Formula & Symmetry & System & Method & Remark & Result & experiment \\
\hline
Ti2Mo & Fmmm & - & r²SCAN+SOC & - & density of states within about 0.2 eV of the Fermi energy 1.308 states/eV per atom; ⟨v_F⟩ 2.714 10⁵ m/s & - \\
Au2SiS3 & Cc & - & r²SCAN-L & - & average volume per atom 22.1 Å³/atom & - \\
tetragonal scheelite VBiO4 & I41/a & -3% biaxial strain in the (110) plane & HSE & - & calculated electronic band gap 3.08 eV & - \\
MoWSi4 & P4/mmm & - & rMS-RPBEl & - & average volume per atom 13.5 Å³/atom & - \\
Al3PtNbTi & Amm2 & - & r²SCAN & - & formation energy per atom -0.70 eV/atom & - \\
InWTi2 & P4/mmm & - & HSE & - & bulk modulus B_0 150 GPa & - \\
Si3Ge2Sn & P3m1 & - & GGA-PBEsol & - & C33 155.2 GPa; C44 40.63 GPa; Voigt-Reuss-Hill Poisson ratio ν_VRH 0.253; theoretical Vickers hardness (H_v, empirical model) 6.378 GPa; longitudinal acoustic velocity (polycrystalline average) 5.524 km s⁻¹; polycrystalline transverse sound velocity 3.175 km s⁻¹ & - \\
AlGa4P4As & I-4m2 & - & GFN1-xTB (tight binding) & - & average volume per atom 22.5 Å³/atom & - \\
Y2SrO4 & Fd-3m & on the lattice of SrIn2O4 & GGA-PBEsol & - & calculated min. direct gap 4.292 eV & unstrained Y2SrO4 (Pnma): band gap = 6.1 eV (vacuum-ultraviolet reflectance) \\
NbNi4Ga & C2/m & +1% biaxial strain in the (010) plane & HSE & doubtful: it relaxed to a cell whose proportions differ from the given one's by over 8% & average volume per atom 12.2 Å³/atom & - \\
VInO4-V & - & +1.5% biaxial strain in the (100) plane, other dimensions held & GGA-PBEsol & - & lowest ω_opt(Γ) (< 0 if imaginary) 77.56 cm⁻¹; average high-frequency dielectric constant 6.989; mean long-wavelength refractive index 2.644 & - \\
Bi2CaO6 & P-31m & - & PBEsol+D3(BJ) & - & calculated electronic band gap 0.65 eV & - \\
Ir2MoTi3 & Cmmm & +0.5% biaxial strain in the (001) plane & r²SCAN & - & average volume per atom 15.0 Å³/atom & - \\
RuW2TiN4 & P-3m1 & - & SevenNet-0 (machine-learned potential) & - & lowest ω_opt(Γ) (< 0 if imaginary) -91.08 cm⁻¹ & - \\
InBa2O3F & P4/nmm & - & HSE & - & unit cell dimension a 4.172 Å; cell length c 13.95 Å; ρ_calc 6.245 g cm⁻³; ⟨d_NN⟩ 2.339 Å & - \\
AlLiSe2 & I-42d & - & optB88-vdW & - & average volume per atom 23.4 Å³/atom & - \\